Calculated properties

Formula, Space group, Case, Theory, Remark, Result, measured
AlTi₂C MAX phase, P6₃/mmc, -, vdW-DF2, -, P-wave velocity 8.21 km s⁻¹; shear-wave speed 5.15 km s⁻¹; ΘD 691 K, "longitudinal speed of sound 8.59 km/s (polycrystal, resonant ultrasound spectroscopy), transverse speed of sound 5400 m/s (211 MAX phase), Debye temperature 741 K (polycrystal, from elastic constants, resonant ultrasound spectroscopy)"
Tl-2212 (Cu₂CaBa₂Tl₂O₈), -, -, r2SCAN+U, -, spin moment per Cu atom 0.55 μB, -
Nb₂Tl₄S₁₁, P-1, -, SCAN, -, formation enthalpy -0.64 eV atom⁻¹, -
AlTi4N3, P63/mmc, -, "r2SCAN, harmonic", without LO-TO splitting, highest Γ-point phonon frequency 612 cm-1, "highest zone-centre phonon 592 cm⁻¹ (300 K, Raman scattering)"
higher manganese silicide Mn₁₅Si₂₆, -, -, optB86b-vdW, -, net spin moment 0.00 μ_B/atom, -
orthorhombic KClO₄, -, -, hybrid DFT (HSE06), "of the electrons alone, at long wavelengths", optical refractive index 1.44; linear birefringence 0.00291, refractive index 1.47 (at 589 nm)
eitelite Na₂MgC₂O₆, -, -, vdW-DF-cx, -, elastic modulus C33 95.1 GPa; elastic modulus C44 22.4 GPa; elastic modulus C66 63.6 GPa, -
SnCdNa₂S₄, C2, -, r2SCAN0, -, formation enthalpy -1.00 eV atom⁻¹, -
K2Hg3Sn2S8, Aea2, -, RPBE, -, atomic volume 33.4 Å³/atom, "volume 27.20 Å³/atom (293 K, diffraction)"
GaCr₂C, P6₃/mmc, -, r2SCANh, in its own antiferromagnetic order, net spin moment 0.00 μ_B/atom, -
CsGeB₃O₇, Pna2₁, at the r²SCAN equilibrium geometry, "G0W0 and the Bethe-Salpeter equation, for the lowest exciton, which may be dark or indirect", -, calculated optical band gap energy 7.02 eV, band gap 5.76 eV
AlTa₄C₃, P6₃/mmc, -, AM05, without LO-TO splitting, highest Γ-point phonon frequency 729 cm-1, "highest zone-centre phonon 685 cm⁻¹ (α, highest Raman-active mode, E1g, Raman spectroscopy)"
Mg₃Sb₂, P-3m1, -, "r2SCAN, corrected for spin-orbit coupling", -, formation enthalpy -0.50 eV atom⁻¹, formation enthalpy -68.1 kcal/mol
CdCl2-type NiI2, R-3m, -, revPBE, it relaxed far from the starting structure, spin moment per Ni atom 1.30 μB, "ordered moment 1.6 μB (for Ni, 4.2 K, neutron diffraction)"
CaF₂, Fm-3m, -, r2SCAN+D4, without LO-TO splitting, highest Γ-point phonon frequency 331 cm-1, "highest zone-centre phonon 320 cm⁻¹ (fluorite, Raman spectroscopy)"
rhombohedral BiI₃, R-3, -, r2SCAN+D4, -, atomic volume 44.1 Å³/atom, volume 42.23 Å³/atom (diffraction)
rocksalt RbBr, -, -, rev-vdW-DF2, -, unit cell dimension a 6.872 Å, a = 6.87 Å (NaCl structure)
Fe₂B₂O₅, P-1, geometry optimized at the r²SCAN+U level, CAM-B3LYP, -, calculated minimum direct band gap 7.13 eV, band gap 3.6 eV (absorption edge from diffuse reflectance)
N₆H₂₄Sb₄S₃O₁₂F₁₂, P3, -, DFT (LDA), -, unit cell dimension a 16.628 Å; cell length c 7.299 Å, "a = 16.993, c = 7.514 Å (trigonal, single crystal, 153 K, X-ray diffraction)"
In₅CoCe, P4/mmm, -, HSEsol, -, atomic volume 22.9 Å³/atom, volume 22.80 Å³/atom (diffraction)
Mo₃Zn₂O₈, P6₃mc, -, r2SCAN+U, -, unit cell dimension a 5.773 Å; cell length c 9.910 Å, "a = 5.759, c = 9.903 Å (diffraction)"
SmPO₄, P2₁/c, -, r2SCAN0, "of the electrons alone, at long wavelengths", optical refractive index 1.75; linear birefringence 0.0567, -
Rh2O3, R-3c, on the r2SCAN structure, "G0W0 and the Bethe-Salpeter equation, for the lowest exciton, which may be dark or indirect", "estimated for the indirect exciton, with the direct one at 1.67 eV", calculated optical band gap energy 1.49 eV, "optical gap 1.22 eV (corundum, 298 K, indirect, reflectance)"
VGdO₄, I4₁/amd, -, hybrid DFT (HSE06), -, atomic volume 13.7 Å³/atom, "volume 13.86 Å³/atom (293 K, diffraction)"
Ga4SnSe7, Pc, -, DFT (r2SCAN), -, unit cell dimension a 7.648 Å; b 6.748 Å; cell length c 13.162 Å; beta 106.48 deg, "a = 7.577, b = 6.666, c = 13.023 Å (293 K, X-ray diffraction, on the paper's own axes)"
rock-salt LaN, Fm-3m, -, AM05, -, unit cell dimension a 5.254 Å, a = 5.293 Å (rocksalt (NaCl))
EuK₂SiSe₅, P2₁/c, -, DFT-PBEsol, -, formation enthalpy -1.10 eV atom⁻¹, -
Bi₄Ge₃O₁₂, I-43d, -, vdW-DF-cx, -, atomic volume 15.2 Å³/atom, volume 15.22 Å³/atom (diffraction)
GdB₆, Pm-3m, -, r2SCANh, -, isotropic modulus of rigidity 106 GPa; E_iso 266 GPa; ν (polycrystalline) 0.258; elastic modulus C11 495 GPa; elastic modulus C12 26.6 GPa; elastic modulus C13 26.6 GPa, "Young's modulus 209 GPa (polycrystal, 96.7% dense), C11 467 GPa (single crystal, 200 K, ultrasonic), C12 51 GPa (single crystal, 200 K, ultrasonic)"
MoPt2-type Pt₂V, Immm, -, DFT-PBEsol, -, atomic volume 14.2 Å³/atom, volume 14.39 Å³/atom (diffraction)
Ca12Al14O33, I-4, -, DFT-PBE, the highest of several in any direction, long-wavelength LO phonon frequency ωLO 893 cm-1, -
KBH4, P42/nmc, -, HSEsol, -, atomic volume 11.7 Å³/atom, volume 12.01 Å³/atom (diffraction)